Simulation summary

With r²SCANh, we obtain for ceria (CeO2) (Fm-3m, no. 225) ([001], [110] shear strain component = +4.5%) a computed electronic band gap of 3.10 eV. When unstrained CeO2 (fluorite, Fm-3m) is measured, the band gap is 3.23 eV (diffuse reflectance). Calculations on Cu2GaSe4Tl (I-4, no. 82) with DFT-r2SCAN yield a computed electronic band gap of 0.00 eV. With DFT-HSE06, we obtain for HgP2 (Pna21) a computed electronic band gap of 1.94 eV. With DFT (LDA), we obtain for As2BGaIn2Sb2 (Pmm2, no. 25) a computed electronic band gap of 0.00 eV. With DFT-HSE06, we obtain for Mn3Co5RuBi3 (Imm2) a computed electronic band gap of 0.00 eV. Calculations on Ag2AsS4Zn (I-42m, no. 121) with DFT-HSE06 yield a computed electronic band gap of 0.00 eV. Calculations on AsCaNaO4 (I-4, no. 82) with r²SCAN+rVV10 yield a computed electronic band gap of 4.34 eV. With DFT-HSE06, we obtain for AgCuLaZn3 (Amm2, no. 38) a computed electronic band gap of 0.00 eV.